First-principles data

## boron nitride (BN) (space group P-6m2, No. 187), +1.5% biaxial strain in the (0001) plane
GFN1-xTB (tight binding) results
remark: doubtful
hole eff. mass (directional harmonic avg.): 1.918 m_0

## MoO3, sheet, +1.5% biaxial strain in its plane
PBEsol results
hole eff. mass (directional harmonic avg.): 1.216 m_0
energy difference ΔE with respect to the unstrained lattice: 3.145 meV/atom
mean in-plane 2D stress (positive = tensile): 2.306 N/m

## Mn2AlO5 (space group Cmcm, No. 63)
r²SCAN results
net spin moment: 0.9 μB per atom

## LiScFe2O4 (space group P4/mmm)
AM05 results
calculated band gap: 0.0 eV

## Mg2ZnCl6 (space group C2/m), +2% biaxial strain in the (100) plane, other dimensions held
HSE06@PBE results
calculated smallest direct gap: 6.105 eV

## BaCaTi2O6 (space group Amm2, No. 38)
TPSS results
calculated band gap: 2.3 eV

## WMoSe4, sheet, +2% biaxial strain in its plane
PW91 results
electron affinity (EA): 4.1 eV

## LaGa2 (space group P6/mmm, No. 191)
TPSS results
volume per atom: 24 Å^3/atom
expt.: volume = 23.71 Å³/atom (diffraction)